Calculated properties

When OsRuTe2S2 (#7) is calculated with HSE06, the computed direct band gap is 1.03 eV. When Be2MgS3 (#44) is calculated with HSE06, the computed direct band gap is 4.14 eV, the mass density is 2.29 g/cc and the ΔE vs. competing phases is 62 meV atom⁻¹. We ran HSEsol on AlGa2As3 (#36) and found that its computed direct band gap is 1.77 eV, its computed band-gap energy (incl. SOC) is 1.65 eV, its mass density is 4.84 g/cc and its ΔE vs. competing phases is 12 meV atom⁻¹. When YLu3O6 (#146) is calculated with HSE06, the computed direct band gap is 5.96 eV, the computed band-gap energy (incl. SOC) is 5.93 eV, the mass density is 8.48 g/cc and the ΔE vs. competing phases is 49 meV atom⁻¹. When V2O5 (#11) (spin-paired calculation) is calculated with r2SCAN+U+rVV10, the computed direct band gap is 2.39 eV. In the lab, V2O5 (Pmmn) shows a smallest direct gap of 2.3 eV (powder, diffuse reflectance). When Re2Cs4O9 (#85) is calculated with r2SCAN0, the computed direct band gap is 4.28 eV, the mass density is 4.13 g/cc and the ΔE vs. competing phases is 45 meV atom⁻¹. When IrBa4O6 (#167) is calculated with HSE06, the computed direct band gap is 1.56 eV. When Ce2Pb2N2Se3 (#166) is calculated with HSE06, the computed direct band gap is 1.12 eV. We ran HSE06+D3 on GaSbCl6 (#14) and found that its computed direct band gap is 4.83 eV, its mass density is 2.98 g/cc and its ΔE vs. competing phases is -6 meV atom⁻¹. We ran HSE06 on InGe2As (#31) and found that its computed direct band gap is 0.40 eV. When Tb2OBr3 (#12) is calculated with HSE06 (remark: 4f levels left out), the computed direct band gap is 1.58 eV and the computed band-gap energy (incl. SOC) is 1.48 eV. When TaTiO3N (#14) is calculated with r2SCANh, the computed direct band gap is 3.27 eV, the computed band-gap energy (incl. SOC) is 3.27 eV, the mass density is 7.94 g/cc and the ΔE vs. competing phases is 56 meV atom⁻¹. We ran HSE06+D3 on Bi2Al4InSb3 (#160) and found that its computed direct band gap is 1.12 eV and its ΔE vs. competing phases is 56 meV atom⁻¹. We ran r2SCAN+U on MoTl3F6 (#148) and found that its computed direct band gap is 2.84 eV. We ran r2SCAN0 on Hf3Sr2O8 (#12) and found that its computed direct band gap is 7.30 eV, its mass density is 7.13 g/cc and its ΔE vs. competing phases is 73 meV atom⁻¹. When BiIn7Sb2Te6 (P3m1) is calculated with HSE06, the computed direct band gap is 0.30 eV, the mass density is 5.55 g/cc and the ΔE vs. competing phases is 28 meV atom⁻¹. We ran HSE06+D3 on PdPS (#60) and found that its computed direct band gap is 1.97 eV, its mass density is 5.44 g/cc and its ΔE vs. competing phases is -68 meV atom⁻¹. Experimentally, it has an optical gap of 1.38 eV (single crystal, 298 K, optical transmission) and a density of 5.13 g/cm³ (single crystal, directly measured). When HgTl2S4 (#82) is calculated with HSE06, the computed direct band gap is 1.12 eV. We ran HSE06 on InLaSe2 (#38) and found that its computed direct band gap is 0.76 eV. When Ti2Sc2O7 (#227) is calculated with HSE06, the computed direct band gap is 4.00 eV.